Simulation summary

| compound | symmetry | case | method | remark | result | experimental value |
|---|---|---|---|---|---|---|
| CsKS | No. 166 | - | GGA-PBEsol | - | bulk modulus 17 GPa | - |
| Ni3SnN | Pm-3m | -3% biaxial strain in the (111) plane | optB88-vdW | without LO-TO splitting | highest zone-center phonon 502 cm-1 | - |
| Ti₂MnB₂ | No. 65 | - | GGA-PBEsol | - | formation energy -0.79 eV/atom | - |
| Ba2SrCaTe4 | Cmmm | - | SevenNet-0 (machine-learned potential) | - | transverse speed of sound in a polycrystal 1.599 km/s; elastic Debye temperature 155.9 K | - |
| Ca2Os2Ge2C | C2/m | - | GGA-PBEsol | - | density of states within about 0.2 eV of the Fermi level 0.352 states/eV per atom; shear modulus (Hill average) 54.47 GPa; Young's modulus (Hill average) 137.6 GPa; Poisson's ratio (Hill average) 0.263; longitudinal speed of sound in a polycrystal 4.533 km/s; transverse speed of sound in a polycrystal 2.570 km/s | - |
| Cu₂Sn₂AsBiSb₂ | No. 5 | - | LDA | doubtful: it relaxed to a cell whose proportions differ from the given one's by over 8% | density of states within about 0.2 eV of the Fermi level 0.414 states/eV per atom | - |
| Sc₆As₂PSe₃ | No. 12 | - | PET-MAD-S 1.6 (machine-learned potential) | - | volume 20.1 Å³/atom | - |
| 2H-ScCuO2 | P63/mmc | at 2.5 GPa | r²SCAN | - | theoretical smallest direct gap 2.615 eV | ScCuO2 (3-layer polytype, R-3m) at ambient pressure: optical gap 3.88 eV (powder, UV-vis absorption spectra) |